Q: What does HSE06 give for Rh2KGeP in Pnma, orthorhombic?
A: The calculated band gap Eg is 0.0 eV.

Q: What does r2SCAN give for FeGaSb2 in I-42d?
A: The calculated band gap Eg is 0.4 eV.

Q: What does r2SCAN give for titanium trihydride in Fm-3m, cubic?
A: The calculated band gap Eg is 0.0 eV.

Q: What does r²SCAN+rVV10 give for CoCs4H6 in Im-3m, cubic?
A: The calculated band gap Eg is 0.0 eV.

Task: estimate the r2SCAN result for Ni6MoNb in Pmm2, orthorhombic.
Answer: calculated band gap Eg 0.0 eV

Task: estimate the HSE06 result for Ba3ZnON2 in P4/mmm.
Answer: calculated band gap Eg 1.3 eV

Task: estimate the PBE result for MnPCl8 in I-4.
Answer: calculated band gap Eg 1.0 eV

Task: estimate the HSE06 result for calcium silicon nitride in I-42d, tetragonal.
Answer: calculated band gap Eg 5.4 eV
When CaSiN2 (Pbca) is measured, the optical gap is 4.5 eV (at an unstated temperature, by diffuse reflectance).

Q: What does PBE give for InMgTm in P-62m, hexagonal (remark: 4f levels left out)?
A: The calculated band gap Eg is 0.0 eV.

Q: What does r²SCAN+rVV10 give for CuY2Te3I in P3m1, trigonal?
A: The calculated band gap Eg is 0.4 eV.

Task: estimate the HSE06 result for HgNa2S2 in C2/m, monoclinic.
Answer: calculated band gap Eg 2.8 eV

Q: What does HSE06 give for Zn2NBr in Ima2, orthorhombic?
A: The calculated band gap Eg is 3.0 eV.
As measured, Zn2NBr (Pna21) has a band gap of 3.28 eV.

Q: What does r²SCANh give for Pb2Se2O7 in P21/m, monoclinic?
A: The calculated band gap Eg is 4.3 eV.
Experiment gives Pb2Se2O7 (orthorhombic) a band gap of 3.49 eV (single crystal).

Q: What does r²SCAN+rVV10 give for BiCuP2Se6 in P-31c?
A: The calculated band gap Eg is 0.9 eV.
When it is measured, the band gap is 1.2 eV (powder, 295 K, diffuse reflectance).

Task: estimate the r2SCAN result for MgEuF4 in Cmc21, orthorhombic.
Answer: calculated band gap Eg 0.7 eV

Task: estimate the HSE06 result for (P4N4Br8)(BrCl)2 in P-1.
Answer: calculated band gap Eg 3.9 eV